Computed values

At the r2SCAN+D3(BJ) level, C5H5NTe3 in P-1 (-1.2% biaxial strain in the (001) plane) shows an energy relative to the unstrained cell of 0.366 meV/atom and a mean in-plane stress, positive in tension of -0.207 GPa.

According to PBEsol+DMFT, Cu5AgNi2 in C2/m (uniaxial strain ε = +1% along [001]) has a largest lasting moment of a d shell in the paramagnet of 0.223 μB, a largest instantaneous moment of a d shell of 1.006 μB and a mass enhancement of the quasiparticles of 1.713.

At the vdW-DF-cx level, CuBS2 in I-42d (biaxially strained by +1.6% in the (100) plane, cell otherwise fixed) shows a calculated band gap of 1.82 eV. As measured, unstrained CuBS2 (I-42d) has a band gap of 3.61 eV (powder, UV-Vis diffuse reflectance).

According to PET-OMat-S (machine-learned potential), Pt2Ru5Si2Ge2 in P3m1 has a volume of 15.1 Å³ per atom.

At the r2SCAN0 level, 2H-molybdenum ditelluride in P63/mmc (+4.5% shear, axes [1-100] and [0001]) shows a calculated band gap of 1.92 eV. Experiment gives unstrained MoTe2 (P63/mmc) a band gap of 1.0 eV (indirect, bulk).

At the PET-OMat-S (machine-learned potential) level, BiFe5Se4 in Immm (remark: not the ground state) shows a lowest optical phonon at the zone centre (negative if imaginary) of -104.7 cm⁻¹.

According to HSE, SnPb7Se4Te4 in Pm (-2.4% biaxial strain in the (010) plane) has a calculated smallest direct gap of 0.536 eV.

At the r2SCAN+rVV10 level, Si3O4 in P21/c shows a shear modulus (Hill average) of 110.4 GPa, a Young's modulus (Hill average) of 269.5 GPa and a Poisson's ratio (Hill average) of 0.221.

At the GGA-PBEsol level, YPt2NiGa4 in R-3m shows a formation energy of -0.67 eV per atom.

At the HSE level, PtNiK4Se4 in Cm shows a calculated band gap of 2.11 eV.

At the r²SCAN level, TaNi2B4 in Immm (at 1.5 GPa) shows a calculated band gap of 0.00 eV.

According to GGA-PBEsol, BiInCuAu3 in P3m1 (with the lattice vectors of Ni3CuInBi) has a density of states within about 0.2 eV of the Fermi level of 0.263 states/eV per atom.